{"formula": "Hf1 S3 Te1 Zr1", "sg": "#8", "case": "-1.5% biaxial strain in the (100) plane", "xc": "rVV10", "average volume per atom [Å^3/atom]": 25.0}
{"formula": "KGaGeSeS3", "sg": "P1", "xc": "PBEsol+D3(BJ)", "average volume per atom [Å^3/atom]": 25.0}
{"formula": "Cu2Ga4As2SeS3", "sg": "C2", "xc": "PET-MAD-S 1.6 (machine-learned potential)", "average volume per atom [Å^3/atom]": 20.6}
{"formula": "Ba1 O8 P2 Zr1", "sg": "#164", "xc": "LDA+U", "average volume per atom [Å^3/atom]": 14.4}
{"formula": "Ge2 Hf2 Nb1 Ta1", "sg": "#71", "xc": "r2SCAN", "average volume per atom [Å^3/atom]": 18.2}
{"formula": "Ba1 Cu4 Sr1", "sg": "#71", "xc": "PBEsol", "average volume per atom [Å^3/atom]": 22.3}
{"formula": "Mg3HgO4", "sg": "Pmmm", "xc": "r2SCAN-L", "average volume per atom [Å^3/atom]": 10.9}
{"formula": "Hf1 In1 S2", "sg": "#166", "xc": "r2SCAN", "average volume per atom [Å^3/atom]": 24.6}
{"formula": "RbKGaF5", "sg": "Pmmm", "xc": "PET-MAD-S 1.6 (machine-learned potential)", "average volume per atom [Å^3/atom]": 17.7}
{"formula": "Cl6 Cs1 Li1 Te1", "sg": "#149", "case": "at 6 GPa", "xc": "r2SCAN", "average volume per atom [Å^3/atom]": 25.6}
{"formula": "Ba2 La1 O6 Ru1", "sg": "#148", "xc": "PBEsol", "remark": "not the ground state", "average volume per atom [Å^3/atom]": 15.3, "lab value": "Ba2 La1 O6 Ru1 (P-1): volume = 15.59 Å³/atom (diffraction)"}
{"formula": "Mo1 Re1 S6 Ti1", "sg": "#8", "case": "at 1.5 GPa", "xc": "HSE06+D3(BJ)", "average volume per atom [Å^3/atom]": 16.3}
{"formula": "Ga4Al2Sb3As3", "sg": "P-4m2", "xc": "PBEsol", "average volume per atom [Å^3/atom]": 25.7}
{"formula": "Ag3 Au3 Ca2 Ga4", "sg": "#44", "xc": "PBEsol", "average volume per atom [Å^3/atom]": 19.0}
{"formula": "Ca1 Mn2 P2", "sg": "#164", "xc": "r2SCAN", "average volume per atom [Å^3/atom]": 17.8}
{"formula": "Hg1 S2 Zn1", "sg": "#122", "case": "at 4.5 GPa", "xc": "MACE-MPA-0 (machine-learned potential)", "average volume per atom [Å^3/atom]": 21.8}
{"formula": "Ir1 Pt1 Sc1 Zn1", "sg": "#216", "xc": "HSE06", "average volume per atom [Å^3/atom]": 15.3}
{"formula": "Ga2 Te3", "sg": "#12", "xc": "vdW-DF2", "average volume per atom [Å^3/atom]": 36.5}
{"formula": "Au3 F2 H4 Li3", "sg": "#8", "xc": "PET-MAD-S 1.6 (machine-learned potential)", "average volume per atom [Å^3/atom]": 11.4}
{"formula": "Al2 Ga1 In3 Sb6", "sg": "#115", "xc": "PBEsol", "average volume per atom [Å^3/atom]": 31.6}
{"formula": "chalcopyrite CuGaSe2", "case": "at 0.5 GPa", "xc": "LDA", "average volume per atom [Å^3/atom]": 20.6, "lab value": "CuGaSe2 (I-42d) at ambient pressure: volume = 21.76 Å³/atom (293 K, diffraction)"}
{"formula": "Ga1 Hf2 N1", "sg": "#194", "case": "+0.5% uniaxial strain along [1-100]", "xc": "r2SCAN", "average volume per atom [Å^3/atom]": 15.4}
{"formula": "Na1 Rb1 S2 Zn1", "sg": "#15", "xc": "BEEF-vdW", "average volume per atom [Å^3/atom]": 26.5}
{"formula": "AuAg4", "sg": "I4/m", "case": "at 5 GPa", "xc": "EAM (force field)", "average volume per atom [Å^3/atom]": 16.2}